First-principles data

yttrium manganese oxide (YMnO3) (P21/m) / hybrid DFT (HSE06) / size of the largest magnetic moment inside any manganese atomic sphere: 3.24 Bohr magnetons [experiment: YMnO3 (hexagonal, P63cm): ordered moment 2.9 μB (for Mn, 30 K, neutron powder diffraction)]
(NH4)2FeF5·H2O (Pbcn) / hybrid DFT (HSE06) / size of the largest magnetic moment inside any iron atomic sphere: 4.10 Bohr magnetons
calcium iron oxide (CaFeO3) (P-1) / hybrid DFT (HSE06) / size of the largest magnetic moment inside any iron atomic sphere: 3.22 Bohr magnetons [experiment: CaFeO3 (Pnma): ordered moment 3.5 μB (for Fe, the larger of two Fe moments, in a spiral model, at 15 K, by neutron diffraction, on a powder)]
Pb2Mn3O8 (C2/m) / hybrid DFT (HSE06) / size of the largest magnetic moment inside any manganese atomic sphere: 2.64 Bohr magnetons
CuGeO3 (Pbam) / hybrid DFT (HSE06) / size of the largest magnetic moment inside any copper atomic sphere: 0.77 Bohr magnetons / size of the largest magnetic moment inside any oxygen atomic sphere: 0.11 Bohr magnetons
rubidium potassium molybdenum oxide (Rb2KMoO4) (C2) / hybrid DFT (HSE06) / size of the largest magnetic moment inside any molybdenum atomic sphere: 0.40 Bohr magnetons
cesium indium titanium iodide (Cs2InTiI6) (C2/m) / hybrid DFT (HSE06) / size of the largest magnetic moment inside any titanium atomic sphere: 0.94 Bohr magnetons
rubidium zinc molybdenum fluoride (RbZnMoF6) (Imma) / hybrid DFT (HSE06) / size of the largest magnetic moment inside any molybdenum atomic sphere: 1.74 Bohr magnetons
barium nickel carbide (Ba2NiC2) (P-3m1) / hybrid DFT (HSE06) / size of the largest magnetic moment inside any barium atomic sphere: 0.12 Bohr magnetons
NiHfAsO6 (P42nm) / hybrid DFT (HSE06) / size of the largest magnetic moment inside any nickel atomic sphere: 0.99 Bohr magnetons
Cu2CdTe3O8Cl2 (P2/c) / hybrid DFT (HSE06) / size of the largest magnetic moment inside any copper atomic sphere: 0.74 Bohr magnetons
KPbPdF6 (Imma) / hybrid DFT (HSE06) / size of the largest magnetic moment inside any palladium atomic sphere: 0.62 Bohr magnetons
MnH2Cl2 (C2/m) / hybrid DFT (HSE06) / size of the largest magnetic moment inside any manganese atomic sphere: 4.51 Bohr magnetons
Ti3SeCl7 (P3) / hybrid DFT (HSE06) / size of the largest magnetic moment inside any titanium atomic sphere: 0.81 Bohr magnetons
CuSeO4 (C2221) / hybrid DFT (HSE06) / size of the largest magnetic moment inside any copper atomic sphere: 0.78 Bohr magnetons [experiment: CuSeO4 (Pnma): ordered moment 0.9 μB (for Cu, give or take 0.1, at 7.2 K, by neutron diffraction, on a powder)]
chromium titanium niobium oxide (Cr3Ti3Nb2O16) (P1) / hybrid DFT (HSE06) / size of the largest magnetic moment inside any chromium atomic sphere: 2.42 Bohr magnetons
barium nickel tantalum oxide (Ba3NiTa2O9) (P-3m1) / hybrid DFT (HSE06) / size of the largest magnetic moment inside any nickel atomic sphere: 1.75 Bohr magnetons
MnB2I8 (C2/m) / hybrid DFT (HSE06) / size of the largest magnetic moment inside any manganese atomic sphere: 4.58 Bohr magnetons
VOI2Br (C2/m) / hybrid DFT (HSE06) / size of the largest magnetic moment inside any vanadium atomic sphere: 0.82 Bohr magnetons / size of the largest magnetic moment inside any iodine atomic sphere: 0.11 Bohr magnetons
GaCrCl2F (P4/mmm) / hybrid DFT (HSE06) / size of the largest magnetic moment inside any chromium atomic sphere: 3.05 Bohr magnetons
PdRhO4 (P21/c) / hybrid DFT (HSE06) / size of the largest magnetic moment inside any rhodium atomic sphere: 0.50 Bohr magnetons / size of the largest magnetic moment inside any oxygen atomic sphere: 0.15 Bohr magnetons
cesium silver nickel fluoride (CsAgNiF5) (Imma) / hybrid DFT (HSE06) / size of the largest magnetic moment inside any nickel atomic sphere: 1.73 Bohr magnetons / size of the largest magnetic moment inside any silver atomic sphere: 0.56 Bohr magnetons
silver vanadium oxide (Ag5V12O32) (Cm) / hybrid DFT (HSE06) / size of the largest magnetic moment inside any vanadium atomic sphere: 0.25 Bohr magnetons
La2NiSnO6 (P21/c) / hybrid DFT (HSE06) / size of the largest magnetic moment inside any nickel atomic sphere: 1.72 Bohr magnetons
Cs2MnCl4F2 (I4/mmm) / hybrid DFT (HSE06) / size of the largest magnetic moment inside any manganese atomic sphere: 2.71 Bohr magnetons
Cu(NH3)5F2·NH3 (P21) / hybrid DFT (HSE06) / size of the largest magnetic moment inside any copper atomic sphere: 0.71 Bohr magnetons
FePO4 (Pna21) / hybrid DFT (HSE06) / size of the largest magnetic moment inside any iron atomic sphere: 3.89 Bohr magnetons / size of the largest magnetic moment inside any oxygen atomic sphere: 0.12 Bohr magnetons [experiment: FePO4 (Pnma): ordered moment 4.15 μB (for Fe, at 2 K, by neutron diffraction, on a powder)]
TiOF (P41212) / hybrid DFT (HSE06) / size of the largest magnetic moment inside any titanium atomic sphere: 0.67 Bohr magnetons
lithium manganese bromide (Li6MnBr8) (Fm-3m) / hybrid DFT (HSE06) / size of the largest magnetic moment inside any manganese atomic sphere: 4.56 Bohr magnetons
lithium nickel manganese oxide (Li5Ni3Mn2O10) (P-1) / hybrid DFT (HSE06) / size of the largest magnetic moment inside any manganese atomic sphere: 2.62 Bohr magnetons / size of the largest magnetic moment inside any nickel atomic sphere: 1.65 Bohr magnetons
lithium lead ruthenium oxide (LiPbRu2O8) (C2/m) / hybrid DFT (HSE06) / size of the largest magnetic moment inside any ruthenium atomic sphere: 0.62 Bohr magnetons / size of the largest magnetic moment inside any oxygen atomic sphere: 0.17 Bohr magnetons
calcium zinc manganese fluoride (CaZn2MnF8) (I-4) / hybrid DFT (HSE06) / size of the largest magnetic moment inside any manganese atomic sphere: 4.40 Bohr magnetons